First-principles data

Fe2CrCSn [P4/mmm]
functional: r²SCAN
elastic constant C13: 45.15 GPa
elastic constant C33: 252.3 GPa
elastic constant C44: 19.00 GPa
largest spin moment on one atom: 2.181 μB
Poisson's ratio (Hill average): 0.324

Ca3AsBrCl2 [P4/mmm]
functional: PBEsol
elastic constant C13: 12.89 GPa
elastic constant C33: 99.48 GPa
elastic constant C44: 19.31 GPa
Poisson's ratio (Hill average): 0.233
longitudinal speed of sound in a polycrystal: 4.982 km/s
transverse speed of sound in a polycrystal: 2.941 km/s

K2CaTa2O7 [I4/mmm]
functional: LDA
elastic constant C13: 51.46 GPa
elastic constant C33: 167.1 GPa
elastic constant C44: 34.58 GPa
Poisson's ratio (Hill average): 0.276
longitudinal speed of sound in a polycrystal: 5.864 km/s
transverse speed of sound in a polycrystal: 3.260 km/s

CrMoC2 [P-6m2]
functional: HSE06
elastic constant C13: 195.9 GPa
elastic constant C33: 930.2 GPa
elastic constant C44: 294.2 GPa
Poisson's ratio (Hill average): 0.221
longitudinal speed of sound in a polycrystal: 9.727 km/s
transverse speed of sound in a polycrystal: 5.822 km/s

Mn5CoZn4 [P4/mmm]
functional: PBEsol
elastic constant C13: 131.0 GPa
elastic constant C33: 167.7 GPa
elastic constant C44: 128.6 GPa
largest spin moment on one atom: 3.046 μB
Poisson's ratio (Hill average): 0.297
longitudinal speed of sound in a polycrystal: 5.505 km/s

AlB2-type TaB2 [P6/mmm]
functional: rev-vdW-DF2
elastic constant C13: 205.8 GPa
elastic constant C33: 446.0 GPa
elastic constant C44: 214.9 GPa
Poisson's ratio (Hill average): 0.234
longitudinal speed of sound in a polycrystal: 6.798 km/s
transverse speed of sound in a polycrystal: 4.008 km/s

Cs2SnCl2At2 [I4/mmm]
functional: PBEsol
elastic constant C13: 4.51 GPa
elastic constant C33: 24.91 GPa
elastic constant C44: 0.65 GPa
Poisson's ratio (Hill average): 0.365

UPdAs2 [P4/nmm]
functional: PBEsol
elastic constant C13: 84.65 GPa
elastic constant C33: 192.1 GPa
elastic constant C44: 66.08 GPa
largest spin moment on one atom: 1.214 μB
Poisson's ratio (Hill average): 0.293
longitudinal speed of sound in a polycrystal: 4.377 km/s
measured: ordered moment = 1.69 μB (for U, 8.7 K, neutron diffraction)

NaCd2InS4 [I-42m]
functional: PBEsol
elastic constant C13: 44.07 GPa
elastic constant C33: 52.59 GPa
elastic constant C44: 20.05 GPa
Poisson's ratio (Hill average): 0.377
longitudinal speed of sound in a polycrystal: 4.070 km/s
transverse speed of sound in a polycrystal: 1.808 km/s

MgZn3SeTe3 [P3m1]
functional: PBEsol
elastic constant C13: 29.50 GPa
elastic constant C33: 94.80 GPa
elastic constant C44: 14.41 GPa
Poisson's ratio (Hill average): 0.325
longitudinal speed of sound in a polycrystal: 3.796 km/s
transverse speed of sound in a polycrystal: 1.934 km/s

ZrSSe [P63mc]
functional: rev-vdW-DF2
elastic constant C13: 8.98 GPa
elastic constant C33: 37.70 GPa
elastic constant C44: 6.94 GPa
Poisson's ratio (Hill average): 0.253

Au3Ag [I4/mmm]
functional: PBEsol
elastic constant C13: 149.2 GPa
elastic constant C33: 184.4 GPa
elastic constant C44: 44.53 GPa
Poisson's ratio (Hill average): 0.411
longitudinal speed of sound in a polycrystal: 3.423 km/s
transverse speed of sound in a polycrystal: 1.333 km/s

CaCu2Zn3O6 [P31m]
functional: PBEsol
elastic constant C13: 108.0 GPa
elastic constant C33: 193.4 GPa
elastic constant C44: 14.14 GPa
largest spin moment on one atom: 0.578 μB
Poisson's ratio (Hill average): 0.424
longitudinal speed of sound in a polycrystal: 5.532 km/s

Zn3Se2Te [I-4m2]
functional: PBEsol
elastic constant C13: 48.06 GPa
elastic constant C33: 80.85 GPa
elastic constant C44: 35.16 GPa
median energy of the optical transitions: 4.864 eV
Poisson's ratio (Hill average): 0.306
longitudinal speed of sound in a polycrystal: 4.147 km/s

AuAg [I41/amd], I41/amd starting geometry
functional: PBEsol
elastic constant C13: 135.8 GPa
elastic constant C33: 170.0 GPa
elastic constant C44: 53.19 GPa
Poisson's ratio (Hill average): 0.392
longitudinal speed of sound in a polycrystal: 3.560 km/s
transverse speed of sound in a polycrystal: 1.502 km/s

CdTiGa2 [P4/mmm]
functional: WC
elastic constant C13: 68.31 GPa
elastic constant C33: 192.3 GPa
elastic constant C44: 49.66 GPa
Poisson's ratio (Hill average): 0.277
longitudinal speed of sound in a polycrystal: 4.888 km/s
transverse speed of sound in a polycrystal: 2.717 km/s